Calculated properties

- Bi2InRhO6 (bismuth indium rhodium oxide) (space group P21/c): r²SCAN calculated minimum direct band gap with spin-orbit coupling 1.19 eV
- Ca3Ga3Al intermetallic (space group C2/m): r²SCAN reflectance at 450 nm 51 %, reflectance at 550 nm 52 %, reflectance at 633 nm 53 %, reflectance at 650 nm 54 %
- InNb(PO4)2 (space group C2/m): r²SCAN number of electrons in occupied 3p states per P atom 1.0, barycentre of the filled part of the P 3p band referenced to the valence band edge E_v -6.06 eV, number of electrons in occupied 2p states per O atom 4.9, barycentre of the filled part of the O 2p band referenced to the valence band edge E_v -3.93 eV
- SrYSi4N7 (space group P63mc): r²SCAN ⟨V_Bader⟩(Sr) 17.3 Å3, ⟨V_Bader⟩(Y) 11.9 Å3, ⟨V_Bader⟩(Si) 3.4 Å3, ⟨V_Bader⟩(N) 15.9 Å3
- RaC2O4·H2O (space group C2/m): r²SCAN energy above the convex hull 44 meV/atom, cohesive energy (E_coh) 5.22 eV/atom, D_calc 4.42 g/cm^3, formation energy with SOC -1.666 eV/atom
- Cr7TiO12 (space group P1): r2SCAN+U ⟨V_Bader⟩(Cr) 7.7 Å3, ⟨V_Bader⟩(Ti) 7.9 Å3, ⟨V_Bader⟩(O) 11.3 Å3
- NbNi5Zn2 intermetallic (space group I4/mmm): r²SCAN ⟨V_Bader⟩(Nb) 12.2 Å3, ⟨V_Bader⟩(Ni) 11.9 Å3, ⟨V_Bader⟩(Zn) 11.3 Å3
- Sr2MnWO6 (strontium manganese tungsten oxide) (space group C2/m): r2SCAN+U maximum spin moment within an atomic sphere 4.20 μB [measured: Sr2MnWO6 (P21/c): ordered moment = 4.54 μB (for Mn, 2.4 K, neutron powder diffraction)]